Lattice constant c: theory against experiment

palmierite-type Ba3V2O8
- calculated, HSE06 hybrid DFT: 21.25 Å
- calculated, r2SCAN meta-GGA: 21.34 Å
- calculated, DFT (PBE): 21.41 Å
- calculated, PBE0: 21.25 Å
- calculated, DFT (PBEsol): 21.16 Å
- measured: 21.29 Å (Sr3(PO4)2 type, single crystal, X-ray diffraction)
- measured: 21.321 Å (diffraction)

YbMn2Ge2 (I4/mmm)
- calculated, DFT (PBEsol): 10.72 Å
- measured: 10.871 Å (CeAl2Ga2 type)
- measured: 10.941 Å (diffraction)

InAl11O17 (P63/mmc)
- calculated, r2SCAN meta-GGA: 22.86 Å
- measured: 22.9 Å (beta alumina, ideal formula; beta alumina normally has excess cation)

Sr2Cu2NiO2Se2 (I4/mmm)
- calculated, r2SCAN meta-GGA: 19.49 Å
- measured: 18.406 Å (tetragonal Sr2Mn3Sb2O2 type, 300 K, combined synchrotron X-ray and neutron powder diffraction)

EuAuAs (P63/mmc)
- calculated, DFT (PBEsol): 7.996 Å
- measured: 8.285 Å (Ni2In type, powder, X-ray diffraction)

C14 HfOs2
- calculated, DFT (PBE): 8.569 Å
- calculated, r2SCAN meta-GGA: 8.533 Å
- measured: 8.468 Å (C14)

ZrIn3 (I4/mmm)
- calculated, r2SCAN meta-GGA: 9.886 Å
- measured: 9.786 Å
- measured: 9.785 Å (powder X-ray diffraction)

In7Te10 (R32)
- calculated, HSE06 hybrid DFT: 19.19 Å
- calculated, DFT (PBE): 19.36 Å
- calculated, r2SCAN meta-GGA: 19.21 Å
- calculated, DFT (PBEsol): 18.88 Å
- measured: 18.91 Å (diffraction)

CuCrS2 (R3m)
- calculated, DFT (PBE): 18.38 Å
- calculated, DFT (PBEsol): 18.12 Å
- calculated, r2SCAN meta-GGA: 18.34 Å
- measured: 18.697 Å (synchrotron powder diffraction)
- measured: 18.689 Å (layered rhombohedral, ordered, hexagonal setting, powder X-ray diffraction)
- measured: 18.632 Å (trigonal layered R3m, ceramic, 300 K, powder XRD)
- measured: 18.686 Å (diffraction)

Ag2HgI4 (P-42m)
- calculated, r2SCAN meta-GGA: 6.371 Å
- calculated, HSE06 hybrid DFT: 6.384 Å
- calculated, DFT (PBEsol): 6.284 Å
- measured: 6.34 Å (diffraction)

Hg3AsS4Cl (P63mc)
- calculated, MS2: 9.424 Å
- calculated, HSE06 hybrid DFT: 9.808 Å
- calculated, DFT-LDA: 8.62 Å
- calculated, DFT (PBEsol): 8.964 Å
- calculated, DFT (PBE): 9.982 Å
- measured: 9.003 Å (hexagonal)
- measured: 9.022 Å (single crystal, 293 K, single-crystal X-ray diffraction)

Ba5Al5Sn (P-6m2)
- calculated, r2SCAN meta-GGA: 11.25 Å
- measured: 11.09 Å (diffraction)

calcite-type FeCO3
- calculated, r2SCAN meta-GGA: 15 Å
- calculated, DFT-LDA: 14.42 Å
- calculated, DFT (PBEsol): 14.89 Å
- calculated, HSE06 hybrid DFT: 15.46 Å
- calculated, DFT (PBE): 15.47 Å
- measured: 15.38 Å (siderite, single crystal, X-ray diffraction)
- measured: 15.373 Å (siderite)
- measured: 15.362 Å (single crystal, single-crystal X-ray diffraction)

Os2Si3 (P-4c2)
- calculated, DFT (PBEsol): 8.88 Å
- measured: 8.846 Å (diffraction)

Mg2Ga (P-62c)
- calculated, r2SCAN meta-GGA: 6.981 Å
- calculated, DFT (PBEsol): 6.965 Å
- measured: 6.94 Å (~C22)
- measured: 6.95 Å (hexagonal)

3R-AgCrO2
- calculated, DFT (PBEsol): 20.87 Å
- calculated, r2SCAN meta-GGA: 18.56 Å
- measured: 18.499 Å (295 K, powder XRD)
- measured: 18.511 Å
- measured: 18.51 Å (diffraction)